Computed values

Within r2SCAN, rhombohedral Hf₂Ta₂C₃F in R3m (no spin) is found to have an E_form of -1.1 eV/atom.
In experiments on CoFe2O4 (Fd-3m), the formation enthalpy is -1089 kJ/mol, or -1.612 eV/atom (298 K, Kubaschewski's thermochemical tables). spinel CoFe₂O₄ in Fd-3m was studied in r2SCAN+U, where its E_form equals -1.6 eV/atom.
tetragonal CuMg₂GaS₄ in I-42m was studied in HSEsol, where its E_form equals -1.1 eV/atom.
Within r2SCAN+rVV10, trigonal Hf₂N₂S in P-3m1 is found to have an E_form of -2.0 eV/atom.
Within rev-vdW-DF2, rhombohedral LiBa₂Zn in R3m is found to have an E_form of -0.1 eV/atom.
orthorhombic CaPtSb in Pnma was studied in r2SCAN, where its E_form equals -1.1 eV/atom.
Within r2SCAN, Dy4SnTe3 in I4/mmm is found to have an E_form of -1.4 eV/atom.
Within r2SCAN+rVV10, orthorhombic PrInO₃ in Pnma is found to have an E_form of -2.8 eV/atom.